Within vdW-DF, a sheet of γ-GaSe [R3m] (2 layers) is found to have a calculated band gap of 1.60 eV. Experimentally, GaSe (R3m) has a band gap of 2.3 eV (film, doped, 3 layers, 77 K, Scanning tunnelling spectroscopy). Within PBE, triclinic ScInGa2Al4O12 [P1] is found to have a calculated band gap of 3.39 eV.